Computed values

As measured, WTe2 (Pmn21) has a work function of 4.9 eV ((001) face, laser ARPES). A freestanding sheet of 1T'-tungsten ditelluride in P2_1/m (1L nanosheet) was studied in optPBE-vdW, where its E_vac − EF equals 4.67 eV.
The (001) face of cobalt phosphoselenide (CoPSe) in Pbca (slab thickness = 5.5 Å) was studied in r2SCAN meta-GGA, where its E_vac − EF equals 4.89 eV.